First-principles data

Ge₂O₇Y₂ in C2/m, No. 12, (001)-plane biaxial strain: -1% / DFT-PBEsol / volume 13.9 Å³ per atom [observed: unstrained Ge2O7Y2 (P41212): volume 13.02 Å³/atom (diffraction)]
Fe₂MoNiTa₂ in C2/m, No. 12 / DFT-r2SCAN / density of states within about 0.4 eV of the Fermi level 0.971 states/eV per atom / spin polarisation near the Fermi level 8.91 % / highest zone-centre vibration of the computed cell 355.4 cm⁻¹ / largest spin moment on one atom 1.659 μB / energy of mixing from Ta2Fe3Ni and Ta2Mo3Ni in the R-3m structure 56.95 meV/atom